rhombohedral GeSe: calculated and measured properties

Lattice constant c. In the lab it is 10.01 Å (powder XRD). Calculations give 9.84 Å with PBEsol, 10.2 Å with rev-vdW-DF2, 10.37 Å with PBE and 9.779 Å with LDA.